DFT results

rhombohedral Sb2 Se1 Te2 in R3m, no. 160 by MACE-MPA-0+D3(BJ) (machine-learned potential) → volume per atom 29.5 Å³/atom [experimental value: Sb2 Se1 Te2 (R-3m): volume = 30.32 Å³/atom (302 K, diffraction)]
tetragonal Al1 Ga2 N4 Sb1 in P-42m, no. 111 by DFT-PBEsol → mass per unit volume 5.581 g/cc, avg. NN distance r<sub>NN</sub> 1.978 Å, lattice parameter a 4.695 Å, cell parameter along the c axis 4.646 Å, average of the 4 shortest interatomic distances from the Sb site 2.215 Å
Hf1 Se6 Ta1 Zr1, freestanding sheet, biaxial strain ε<sub>∥</sub> = -0.75% by DFT-PBEsol → calculated energy gap 0.00 eV
orthorhombic zinc monoantimonide, -2% strain applied along the [100] axis by r²SCAN+rVV10 → volume per atom 23.8 Å³/atom [experimental value: unstrained ZnSb (Pbca): volume = 24.41 Å³/atom (diffraction)]
LiCuCl2 in R-3m, at 6 GPa by DFT-PBE → calculated energy gap 2.25 eV
tetragonal Fe1 Ni1 Si4 in P4/mmm, no. 123 by DFT-PBEsol → stiffness matrix element C33 240.0 GPa, stiffness matrix element C44 91.95 GPa, Poisson's ratio from the Hill-averaged bulk and shear moduli 0.340, longitudinal sound speed in the polycrystalline material 7.416 km/s, polycrystalline shear wave velocity 3.652 km/s, θ<sub>D</sub>^el 522.8 K
Zr2Se3S, sheet, +1.5% biaxial strain in its plane by MS2 → average electron effective mass 0.47 m_0
NiAl2In in P2/m by DFT-PBE → lattice parameter a 5.287 Å, unit-cell parameter b 3.041 Å, cell parameter along the c axis 8.613 Å, mass per unit volume 5.572 g/cc, avg. NN distance r<sub>NN</sub> 2.634 Å, β (conventional cell) 101.7 °
orthorhombic yttrium tantalate in Cmc2<sub>1</sub>, no. 36, P = 10 GPa by SevenNet-0 (machine-learned potential) → volume per atom 12.4 Å³/atom [experimental value: YTaO4 (P2/c) at ambient pressure: volume = 12.21 Å³/atom (diffraction)]
cubic Ru3 Ta1 in Pm-3m, no. 221 by PET-MAD-S 1.6 (machine-learned potential) (remark: without LO-TO splitting) → maximum zone-center phonon frequency (no LO-TO splitting) 215 cm⁻¹
trigonal Re1 S6 Se2 W3 in P3m1, no. 156 by PBE+D3(BJ) → mass per unit volume 8.380 g/cc, avg. NN distance r<sub>NN</sub> 2.426 Å, lattice parameter a 3.197 Å, cell parameter along the c axis 24.36 Å, average of the 6 shortest interatomic distances from the Re site 2.389 Å
tetragonal C1 Hf1 N1 Nb1 in P4/mmm, no. 123, in the TiNbCN lattice by DFT-PBEsol → bulk elastic modulus 442 GPa
lead selenide, freestanding sheet by hybrid DFT (HSE06) → conduction band minimum below the vacuum level 2.98 eV
rhombohedral Pb1 S1 Se1 Sn1 in R3m, no. 160, (0001) plane strained biaxially by +1.6%, remaining dimensions unchanged by PET-MAD-S 1.6 (machine-learned potential) → strain-induced change in total energy 4.661 meV per atom, mean biaxial stress (tension positive) 1.679 GPa
Mo1 S4 W1, freestanding sheet, biaxial strain ε<sub>∥</sub> = +2% by DFT (r2SCAN) → lowest zone-center optical phonon frequency (negative if imaginary) 140.2 cm⁻¹
orthorhombic Ni1 Pd1 Si2 in Pmn2<sub>1</sub>, no. 31, -2% isotropic strain within the (100) plane by DFT-PBE → density of states within about 0.2 eV of the Fermi energy 0.245 states/eV per atom, strain-induced change in total energy 6.016 meV per atom, mean biaxial stress (tension positive) -3.357 GPa
rock-salt cesium chloride, +1% isotropic strain within the (001) plane by GW (G₀W₀@PBE) → calculated E<sub>g</sub>^dir 7.588 eV [experimental value: unstrained CsCl (Pm-3m): band gap = 8.0 eV]
galena (PbS) in Fm-3m, +1.5% biaxial strain in the (001) plane by MACE-MPA-0 (machine-learned potential) → volume per atom 27.9 Å³/atom [experimental value: unstrained PbS (Fm-3m): volume = 26.15 Å³/atom (diffraction)]
cubic Ca1 O6 Sn1 Ti2 in Fm-3m, no. 225 by DFT-PBEsol → lattice parameter a 7.749 Å, mass per unit volume 5.003 g/cc, avg. NN distance r<sub>NN</sub> 2.098 Å
orthorhombic O8 Si3 Sn1 in Fmm2, no. 42 by WC → volume per atom 20.2 Å³/atom
monoclinic Ge2 S5 Sb2 in Cm, no. 8, -1% isotropic strain within the (001) plane by DFT-PBEsol → strain-induced change in total energy 2.079 meV per atom, mean biaxial stress (tension positive) -1.339 GPa
monoclinic arsenic triselenide in C2/m, no. 12, +1% strain applied along the [001] axis by DFT (LDA) (remark: doubtful: the k-points may have missed a band edge, or a crossing of bands) → hole effective mass (harmonic mean over directions) 0.203 m_0
orthorhombic zirconium silicate in Cmmm, no. 65 by DFT-PBE → lattice parameter a 6.414 Å, unit-cell parameter b 6.613 Å, cell parameter along the c axis 2.983 Å, mass per unit volume 4.812 g/cc, avg. NN distance r<sub>NN</sub> 1.867 Å [experimental value: ZrSiO4 (zircon, I41/amd): density = 4.669 g/cm³ (298 K, X-ray diffraction)]
rhombohedral Hg1 Te2 Zn1 in R-3m, no. 166, in the PbZnTe<sub>2</sub> lattice by DFT-PBEsol → calculated energy gap 0.00 eV
orthorhombic Ge1 Hf1 O8 Sn2 in Pmm2, no. 25 by DFT (r2SCAN) (remark: doubtful: it includes the strain energy of another functional's geometry) → E<sub>form</sub> -2.09 eV atom⁻¹
orthorhombic titanium dioxide in Pnma, no. 62, shear strain of +2.25% between the [100] and [010] directions by DFT-PBEsol → hole effective mass (harmonic mean over directions) 2.981 m_0, strain-induced change in total energy 0.608 meV per atom, shear stress 0.519 GPa [experimental value: unstrained TiO2 (anatase, I41/amd): hole mass = 0.8 m_e (298 K)]
hexagonal Al2 As3 Sc1 in P-6m2, no. 187 by DFT-PBE (remark: doubtful: it includes the strain energy of another functional's geometry) → E<sub>form</sub> -0.55 eV atom⁻¹
tetragonal N3 Ti1 V2 in I4/mmm, no. 139 by DFT-PBEsol → mass per unit volume 6.058 g/cc, avg. NN distance r<sub>NN</sub> 2.018 Å, lattice parameter a 2.912 Å, cell parameter along the c axis 12.40 Å, average of the 6 shortest interatomic distances from the V site 2.063 Å
rhombohedral Al2 La1 Lu1 O6 in R3, no. 146, (0001) plane strained biaxially by +1%, remaining dimensions unchanged by DFT-PBE → strain-induced change in total energy 2.871 meV per atom, mean biaxial stress (tension positive) 4.561 GPa
monoclinic Ge3 Ni2 Ru2 Si1 in Pm, no. 6 by DFT-PBE (remark: doubtful) → density of states within about 0.2 eV of the Fermi energy 0.240 states/eV per atom
rock-salt indium phosphide by DFT (r2SCAN) → volume per atom 20.8 Å³/atom [experimental value: InP (F-43m): volume = 25.41 Å³/atom (diffraction)]
trigonal B2 In1 N2 P1 in P3m1, no. 156 by DFT-PBE → E<sub>form</sub> 0.10 eV atom⁻¹